DFT results

At the r²SCAN level, Al₆P₂AsSb₃ (space group P3m1) (biaxially strained by -3% in the (11-20) plane) shows a lowest optical phonon at the zone centre (negative if imaginary) of 34.53 cm⁻¹.
At the r²SCAN level, Sn₂CN₄ (space group Aea2) shows a volume of 19.0 Å³ per atom.
At the GGA-PBEsol level, CdHg₂Zn₂Te₅ (space group R3m) (remark: without LO-TO splitting) shows a highest zone-center phonon frequency of 185 cm⁻¹.
At the PBEsol+D3 level, Cs₂Li₂Cd₂Se₃S (space group C2) (remark: doubtful: it includes the strain energy of another functional's geometry) shows a formation energy of -1.11 eV per atom.
According to r²SCAN, Ta₂CN (space group P3m1) (biaxially strained by -3% in the (0001) plane) has a lowest optical phonon at the zone centre (negative if imaginary) of 75.55 cm⁻¹.
At the TM level, 2H-SiC (space group P63mc) shows a volume of 10.3 Å³ per atom. In the lab, it shows a volume of 10.34 Å³/atom (diffraction).
According to PET-OMat-S (machine-learned potential), MgGa2GeN4 (space group I-42m) has a bulk modulus of 155 GPa.
At the GGA-PBEsol level, Cs3H2F (space group Immm) shows a static dielectric constant of 10.3.
At the GGA-PBEsol level, ScPdGa (space group Cmcm) shows a resistivity at 300 K of 31.3 μΩ cm.
According to vdW-DF2, MnSiO₃ (space group R-3) has a bulk modulus of 163 GPa. Experiment gives MnSiO3 (clinopyroxene P21/c) a bulk modulus of 102 GPa.
At the DFT-LDA level, Pb₂HgO₂I₂ (space group C2/m) shows a lowest optical phonon at the zone centre (negative if imaginary) of 46.68 cm⁻¹.
According to B3PW91, RbMgTlF₄ (space group I4mm) (at the lattice parameters of KMgTlF₄) has a theoretical smallest direct gap of 5.690 eV.